Computed values

crystal & space group & case & theory & remark & result & measured \\
\hline
C6H10O6 & C2 & at 6 GPa & rVV10 & - & hole mass (harmonic mean over directions) 1.867 m_e & - \\
Ca2Au2Cu3 & C2/m & +1.2% uniaxial strain along [001] & SevenNet-0 (machine-learned potential) & - & volume 19.4 Å³ per atom & - \\
In$_2$ScSiS$_2$ & C2/c, #15 & P = 1 GPa & DFT-r2SCAN & - & lattice constant a 6.689 Å; lattice constant b 12.79 Å; lattice constant c 6.503 Å; density 4.688 g/cm³; mean distance to the nearest neighbour 2.650 Å; shortest distance from In to its first shell of neighbours 2.709 Å & - \\
Ni$_3$Co$_2$Si$_{10}$ & Immm, #71 & (001) in-plane biaxial strain of -1.2% & DFT-r2SCAN & - & lattice constant a 3.730 Å; lattice constant b 5.268 Å; lattice constant c 19.05 Å; density 5.101 g/cm³; mean distance to the nearest neighbour 2.278 Å; shortest distance from Si to its first shell of neighbours 2.261 Å & - \\
C17H22B10 & P-1 & at 6 GPa & r2SCAN+D3(BJ) & doubtful & hole mass (harmonic mean over directions) 2.443 m_e & - \\
CsNaBr2 & P4/nmm & +1.5% biaxial strain in the (001) plane & DFT-HSE06 & - & lattice constant a 5.539 Å; lattice constant c 10.56 Å; density 3.237 g/cm³; mean distance to the nearest neighbour 3.016 Å; shortest distance from Na to its first shell of neighbours 2.794 Å; longest distance from Na to its first shell of neighbours 2.911 Å & - \\
HfGeO$_4$ & Cm, #8 & - & PBEsol+U & - & volume 12.9 Å³ per atom & HfGeO4 (I41/a): volume 10.34 Å³/atom (diffraction) \\
BiBaK & P$\bar{6}$2m, #189 & - & DFT-PBEsol & doubtful: the gap is so narrow that the bands may be inverted & mean electron effective mass 0.08 electron masses & - \\
CaSrSSe & R3m, #160 & - & DFT-HSE06 & - & volume 26.9 Å³ per atom & - \\
B$_6$NP$_4$As & P3m1, #156 & P = 5 GPa & PET-MAD-S 1.6 (machine-learned potential) & - & volume 10.8 Å³ per atom & - \\
Bi$_2$CuAu$_2$Co & C2/m, #12 & - & DFT-r2SCAN & - & net magnetic moment 0.01 μB per atom & - \\
PtSeO$_4$ & Cmcm, #63 & P = 5 GPa & DFT (LDA) & - & hole mass (harmonic mean over directions) 1.694 m_e & - \\
Sc2Ti6N & Fm-3m & - & DFT-r2SCAN & - & density of states within about 0.2 eV of the Fermi level 1.195 states/eV per atom & - \\
Ga$_2$In$_3$BSb$_6$ & P3m1, #156 & (11$\bar{2}$0) in-plane biaxial strain of -2% & DFT-r2SCAN & - & volume 29.5 Å³ per atom & - \\
Lu$_2$OS$_2$ & P2$_1$/c, #14 & P = 7.5 GPa & DFT-r2SCAN & - & volume 17.1 Å³ per atom & - \\
Al$_2$Au$_2$S$_3$Te & C2, #5 & - & PET-OMat-S (machine-learned potential) & - & volume 23.9 Å³ per atom & - \\